{"formula": "InGa", "sg": "Pm-3m", "case": "(110) surface, 7.5 Å film", "xc": "DFT (PBE)", "calculated energy band gap [eV]": 0.00}
{"formula": "AlCu", "sg": "No. 123", "measured": "AlCu (body-centered orthorhombic): band gap 0 eV (metallic, no gap)", "xc": "PBE+D3(BJ)", "calculated energy band gap [eV]": 0.00}
{"formula": "ordered PtSe0.25S1.75", "sg": "No. 156", "xc": "PBE+D3(BJ)", "remark": "doubtful: it relaxed to a cell whose proportions differ from the given one's by over 8%", "calculated energy band gap [eV]": 0.00}
{"formula": "chromium(II) telluride", "case": "(10-10) thin film, roughly 10 angstroms thick", "xc": "hybrid DFT (HSE06)", "calculated energy band gap [eV]": 0.00}
{"formula": "sulphur", "sg": "No. 5", "measured": "S (orthorhombic, Fddd): band gap 2.6 eV", "xc": "HSE06@PBE", "calculated energy band gap [eV]": 2.74}
{"formula": "ordered In0.5Ga0.5AlO3", "sg": "No. 164", "case": "(10-10) surface plane, slab thickness = 11.0 Å", "xc": "DFT (PBEsol)", "calculated energy band gap [eV]": 1.66}
{"formula": "palladium", "case": "(001) thin film, roughly 10 angstroms thick", "xc": "WC", "calculated energy band gap [eV]": 0.00}
{"formula": "wurtzite gallium(III) phosphide", "case": "(11-20) surface plane, slab thickness = 11.6 Å", "measured": "GaP (wurtzite, P63mc): band gap 2.13 eV (nanostructure, 4 K)", "xc": "PBEsol+D3(BJ)", "calculated energy band gap [eV]": 1.51}
{"formula": "diindium tritelluride", "sg": "No. 8", "measured": "In2Te3 (sphalerite, high-temperature, F-43m): band gap 1.0 eV (298 K, approximate)", "xc": "r²SCANh", "calculated energy band gap [eV]": 1.05}
{"formula": "HfSeS", "case": "free-standing 2D crystal", "xc": "HSE03", "calculated energy band gap [eV]": 1.23}
{"formula": "AgScS2", "sg": "No. 160", "case": "(11-20) surface plane, slab thickness = 5.6 Å", "xc": "hybrid DFT (HSE06)", "calculated energy band gap [eV]": 2.76}
{"formula": "2H delafossite silver indium oxide", "measured": "AgInO2 (α, delafossite, R-3m): band gap 1.9 eV", "xc": "HSEsol", "calculated energy band gap [eV]": 1.61}
{"formula": "cubic perovskite yttrium monoaluminate", "sg": "No. 221", "xc": "DFT (PBEsol)", "calculated energy band gap [eV]": 2.83}
{"formula": "tellurium(IV) oxide", "sg": "No. 19", "case": "(010) surface plane, slab thickness = 7.4 Å", "measured": "bulk TeO2 (P41212): optical gap 3.5 eV", "xc": "HSE06@PBE", "calculated energy band gap [eV]": 4.42}
{"formula": "VSnSe4", "sg": "No. 10", "case": "free-standing 2D crystal, number of layers: 1", "xc": "DFT (PBE)", "calculated energy band gap [eV]": 0.00}
{"formula": "Ga3PAs2", "sg": "No. 44", "xc": "DFT (PBEsol)", "calculated energy band gap [eV]": 0.84}